Simulation summary

r²SCAN+rVV10 run on Bi2Pb5S8 [P-3m1] finished: formation energy = -0.6 eV atom⁻¹
r²SCAN+rVV10 run on Nb12TlTe16 [P-3] finished: formation energy = -0.6 eV atom⁻¹
DFT-HSE06 run on V12SnCa3O32 [P1] finished: formation energy = -2.5 eV atom⁻¹
r²SCAN+rVV10 run on MoAs [P-6m2] finished: formation energy = -0.3 eV atom⁻¹
DFT-r2SCAN run on Ir5Mo3 [Amm2] finished: formation energy = -0.4 eV atom⁻¹
DFT-r2SCAN run on BaGa2GeS6 [P1] finished: formation energy = -1.1 eV atom⁻¹
r²SCAN+U run on perovskite NiGdO3 [Pnma] finished: formation energy = -2.5 eV atom⁻¹
DFT-r2SCAN run on HoZr3Ir2 [Fd-3m] finished: formation energy = -0.7 eV atom⁻¹
r²SCAN+U run on Mg2CoTa2O8 [C2/c] finished: formation energy = -2.9 eV atom⁻¹
DFT-r2SCAN run on α-AlCe3 finished: formation energy = -0.2 eV atom⁻¹; vs lab value: formation enthalpy -108 kJ/mol (powder, 300 K, direct isoperibol calorimetry)
DFT-HSE06 run on orthorhombic Sr2SiO4 finished: formation energy = -3.1 eV atom⁻¹; vs lab value: formation enthalpy -2305 kJ/mol, or -3.413 eV/atom (orthorhombic, 298 K)
r²SCAN+rVV10 run on NdBrF2 [R-3m] finished: formation energy = -3.8 eV atom⁻¹
r²SCAN+rVV10 run on cubic SnBaO3 [Pm-3m] finished: formation energy = -2.6 eV atom⁻¹
DFT-r2SCAN run on Au3HfTe4 [C2/m] finished: formation energy = -0.3 eV atom⁻¹
DFT-r2SCAN run on Bi4Ba3O12 [Im-3m] finished: formation energy = -1.7 eV atom⁻¹
DFT-r2SCAN run on Mo2Ta [Fmmm] finished: formation energy = -0.1 eV atom⁻¹